cubic TaNbV4 in F-43m, #216
functional: OFR2
average volume per atom: 14.8 A^3/atom

Ca3N2 in P63/mmc
functional: DFT-HSE06
calculated energy band gap: 1.56 eV
measured: Ca3N2 (α, anti-bixbyite, Ia-3): band gap 1.55 eV

tetragonal Zr2RhNiCu2Al2 in P-4m2, #115
functional: DFT-PBEsol
DOS near E_F (about ±0.2 eV): 0.622 states/eV per atom

Mg2MnHf3Ir6 in Immm
functional: vdW-DF
DOS near E_F (about ±0.4 eV): 0.320 states/eV per atom
spin polarisation in the vicinity of the Fermi level: 0.12 %
maximum site-projected spin moment: 3.831 μ_B

hexagonal ScAuGe in P63mc, #186, -0.5% strain applied along the [11-20] axis
functional: DFT-PBEsol
remark: doubtful
ρ(300 K): 50.6 micro-ohm cm
measured: unstrained ScAuGe (P63mc): resistivity 60 μΩ cm (polycrystal, 300 K)

CaZn2In in P4/mmm
functional: PET-OMAD-S (machine-learned potential)
elastic modulus C44: 31.86 GPa
Poisson's ratio from the Hill-averaged bulk and shear moduli: 0.276
longitudinal sound velocity v_l (polycrystalline): 3.699 km/s
polycrystalline shear wave velocity: 2.058 km/s
Debye temperature from elastic wave velocities: 248.0 K

monoclinic Tl2Pb2S3 in C2/m, #12, -1% (001) biaxial strain
functional: r²SCAN+rVV10
lowest optical-branch frequency at the BZ center (negative for an imaginary mode): 38.45 cm^-1

tetragonal Pt5InGa in P4/mmm, #123
functional: AM05
formation energy from the elements: -0.35 eV/atom

tetragonal NbAuAl2 in P4/mmm, #123, ε_biax = +2% in the (100) plane, all other strains zero
functional: r²SCAN+SOC
DOS near E_F (about ±0.2 eV): 0.323 states/eV per atom
average electron speed at the Fermi level: 4.820 10⁵ m/s
elastic strain energy: 13.04 meV per atom
average in-plane stress (σ_xx + σ_yy)/2 (tensile > 0): 6.231 GPa

tetragonal niobium phosphide in I41md, #109
functional: PET-OMAD-S (machine-learned potential)
shear modulus (VRH average): 92.67 GPa
isotropic Young's modulus in the Voigt–Reuss–Hill (VRH) scheme: 236.8 GPa
max. Γ phonon freq. (computed cell): 383.4 cm^-1
Poisson's ratio from the Hill-averaged bulk and shear moduli: 0.278
longitudinal sound velocity v_l (polycrystalline): 6.752 km/s
polycrystalline shear wave velocity: 3.746 km/s

tetragonal YAg2GaS4 in I-4, #82
functional: DFT-HSE06
remark: without LO-TO splitting
highest optical phonon frequency at Γ: 350 cm^-1

trigonal KRbSnCl6 in P3m1, #156
functional: DFT (LDA)
remark: doubtful: it includes the strain energy of another functional's geometry
formation energy from the elements: -1.63 eV/atom

monoclinic Ba2ZnO2Br2 in C2/m, #12
functional: DFT-PBEsol
incompressibility: 38 GPa

triclinic Ge4AsP3Se4 in P1, #1
functional: DFT (LDA)
remark: doubtful: it includes the strain energy of another functional's geometry
formation energy from the elements: -0.05 eV/atom

tetragonal ZrVAg in P4/nmm, #129
functional: DFT-PBEsol
DOS near E_F (about ±0.2 eV): 0.845 states/eV per atom
shear modulus (VRH average): 34.39 GPa
isotropic Young's modulus in the Voigt–Reuss–Hill (VRH) scheme: 94.62 GPa
elastic modulus C11: 184.2 GPa
elastic modulus C12: 93.26 GPa
elastic modulus C13: 107.1 GPa

tetragonal KAlSnO4 in I-4, #82
functional: r²SCAN+D3(BJ)-ATM
static relative permittivity: 6.0